L12 TiIr3 (space group Pm-3m); GGA-PBEsol; mean atomic volume: 14.1 Å³ per atom; vs measured: volume = 14.21 Å³/atom (diffraction)
PrSCl (space group P4/nmm, no. 129); r²SCAN; mean atomic volume: 22.8 Å³ per atom